When hcp iron in P6₃/mmc is calculated with LDA (remark: doubtful), the average volume per atom is 9.5 Å³/atom. In the lab, Fe (Im-3m) shows a volume of 11.64 Å³/atom (10 K, diffraction).